When K2AuAs (Cmcm) is calculated with GW (G₀W₀@PBEsol), the computed band-gap energy is 1.51 eV.
When gamma-SnF2 (P41212) (+2% biaxial strain in the (001) plane) is calculated with PBE0@PBE, the computed band-gap energy is 4.78 eV.
When wurtzite InAs (P63mc) is calculated with DFT-HSE06, the computed band-gap energy is 0.21 eV. Experiment gives InAs (wurtzite, P63mc) a band gap of 0.44 eV (nanostructure, 300 K, polarized photocurrent spectroscopy).
When ordered MgS0.875Se0.125 (P3m1) is calculated with HSE06@PBE, the computed band-gap energy is 3.53 eV.
When B1 AlN (-1% strain applied along the [111] axis) is calculated with B3LYP, the computed band-gap energy is 6.34 eV. Experiment gives unstrained AlN (P63mc) a band gap of 6.02 eV (298 K, direct).
When Ag3Cu3Sn2 (Pmm2) (under biaxial strain of -0.75% in the (100) plane) is calculated with DFT-PBEsol, the computed band-gap energy is 0.00 eV.
We ran HSE06@PBE on K5AgTe3 (P-62m) and found that its computed band-gap energy is 1.89 eV.
We ran DFT-r2SCAN on delta-Al3Pd2 (P-3m1) and found that its computed band-gap energy is 0.00 eV.
When rock-salt InN (Fm-3m) (relaxed from Cmcm) is calculated with PBE+rVV10L, the computed band-gap energy is 0.00 eV. Measurements on InN (phase not stated) find a band gap of 0.7 eV (approximate, revised value).
When TeSe5 (P1) (-3% uniaxial strain along [001], other dimensions held) is calculated with DFT-HSE06, the computed band-gap energy is 0.91 eV.
We ran PBE0@PBE on ordered Si0.75Ge0.25O2 (Pmmm) (+1.5% strain applied along the [100] axis) and found that its computed band-gap energy is 6.71 eV.
When WSiC2 (P63mc) (-3.6% biaxial strain in the (10-10) plane, other dimensions held) is calculated with DFT-PBEsol, the computed band-gap energy is 0.00 eV.